{"compound": "α-MoB₂", "space_group": "P6/mmm, No. 191", "system": "under 16 GPa", "method": "GGA-PBE", "average DOS within approximately ±0.2 eV of the Fermi level [states/eV per atom]": 0.471, "mean Fermi velocity ⟨v_F⟩ [10⁵ m/s]": 6.709}
{"compound": "WCu", "space_group": "P4/nmm", "method": "DFT-LDA", "average DOS within approximately ±0.2 eV of the Fermi level [states/eV per atom]": 0.506, "mean Fermi velocity ⟨v_F⟩ [10⁵ m/s]": 4.108}
{"compound": "A15 Mo3Ga", "space_group": "Pm-3n", "method": "DFT-LDA", "average DOS within approximately ±0.2 eV of the Fermi level [states/eV per atom]": 0.447}
{"compound": "Ir", "system": "under 5 GPa", "method": "GGA-PBE", "average DOS within approximately ±0.2 eV of the Fermi level [states/eV per atom]": 0.879, "mean Fermi velocity ⟨v_F⟩ [10⁵ m/s]": 8.143, "unscreened plasma energy averaged over polarisation directions [eV]": 10.86, "orientation-averaged ρλ product [10⁻¹⁶ Ω m²]": 3.649, "observed": "Ir (Fm-3m): product of resistivity and mean free path = 3.8 10⁻¹⁶ Ω m² (film, 295 K, by Fuchs' model, Fuchs-Sondheimer fit of resistivity against thickness)"}